First-principles data

As measured, ZnMoO4 (P-1) has a volume of 14.27 Å³/atom (diffraction).
Task: estimate the r²SCAN+rVV10 result for monoclinic zinc molybdate (ZnMoO4) in No. 13.
Answer: atomic volume 11 Å³ per atom

Task: estimate the r2SCAN result for Pd4SiSb7 in R3.
Answer: computed Eg 0.0 eV

Q: What does r²SCAN+rVV10 give for triclinic Te24O49 in No. 1?
A: The ΔEf is -1.1 eV/atom.

Q: What does r²SCAN+U ΔSCF, scaled to measurement give for cubic K2LiGdH6 (potassium lithium gadolinium hydride) in No. 225 (remark: in a strongly distorted host)?
A: The predicted lowest Ce³⁺ 4f → 5d excitation energy is 2.16 eV.

Task: estimate the r2SCAN result for CaY4Pt3 in I4/mcm.
Answer: magnetic moment 0.0 Bohr magnetons per atom

Q: What does r2SCAN give for monoclinic intermetallic Tc6CoIr3 in No. 11?
A: The maximum magnetic moment on an individual atom is 1.47 μ_B and the E(lowest non-FM order) − E(FM) is -67 meV per magnetic atom.

Q: What does r²SCAN+rVV10 give for Ga3Sb17 in Cm?
A: The theoretical density is 6.32 g/cm^3, the E_hull (compound itself excluded from the hull) is 36 meV/atom, the energy of cohesion is 2.86 eV/atom and the total DOS at the Fermi energy is 0.06 per eV per atom.

Task: estimate the r2SCAN result for monoclinic TaZrMgLiN4 in No. 5.
Answer: compression modulus 168 GPa

Task: estimate the r²SCAN+rVV10 result for CsK3Sn2Cl8 in P1.
Answer: theoretical density 2.92 g/cm^3, E_hull (compound itself excluded from the hull) 27 meV/atom and energy of cohesion 3.34 eV/atom

Task: estimate the r²SCAN+rVV10 result for trigonal PbCd2S3 (lead cadmium sulfide) in No. 164.
Answer: compression modulus 77 GPa

Task: estimate the HSE06 result for orthorhombic Al6Zn2Cu3Li3S14 in No. 21.
Answer: computed Eg 3.2 eV

Q: What does PBEsol give for monoclinic B2Po2O7(20-1) in No. 12 (remark: perhaps lowered by a distortion)?
A: The surface energy γ is 0.2 J/m².